{"compound": "ScTaO4", "space_group": "C2/c", "method": "MACE-MPA-0+D3(BJ) (machine-learned potential)", "volume [Å^3/atom]": 11.1}
{"compound": "trigonal Al3Ga3As5Sb", "space_group": "P3m1, trigonal", "system": "+3% biaxial strain in the (10-10) plane", "method": "GFN1-xTB (tight binding)", "volume [Å^3/atom]": 24.4}
{"compound": "rhombohedral HfLi8O6", "space_group": "R-3, rhombohedral", "system": "at 12 GPa", "method": "PET-MAD-S 1.6 (machine-learned potential)", "volume [Å^3/atom]": 8.0}
{"compound": "PbCaHf2O6", "space_group": "P4/mmm", "method": "DFT (PBE)", "volume [Å^3/atom]": 13.9}
{"compound": "orthorhombic ordered Hf0.25Zr0.75S2", "space_group": "Cmmm, orthorhombic", "method": "DFT (PBEsol)", "volume [Å^3/atom]": 19.4}
{"compound": "AuNiF4", "space_group": "Cmmm", "method": "PBE+U", "volume [Å^3/atom]": 13.8}
{"compound": "hexagonal KS", "space_group": "P63/mmc, hexagonal", "method": "SevenNet-l3i5 (machine-learned potential)", "volume [Å^3/atom]": 31.7}
{"compound": "orthorhombic ordered Ge0.5Si0.5O2", "space_group": "Cmmm, orthorhombic", "method": "PW91", "volume [Å^3/atom]": 8.9}
{"compound": "rock-salt NaCl", "space_group": "Fm-3m, cubic", "measured": "volume 22.43 Å³/atom (diffraction)", "method": "PET-MAD-S 1.6 (machine-learned potential)", "volume [Å^3/atom]": 22.0}
{"compound": "InGa2AlP4", "space_group": "Pm", "system": "+2% uniaxial strain along [001]", "method": "DFT (PBE)", "volume [Å^3/atom]": 22.4}
{"compound": "EuAlGe", "space_group": "P-6m2", "method": "MACE-MPA-0 (machine-learned potential)", "volume [Å^3/atom]": 23.6}
{"compound": "InSc2C MAX phase", "method": "DFT (PBEsol)", "remark": "doubtful", "volume [Å^3/atom]": 18.0}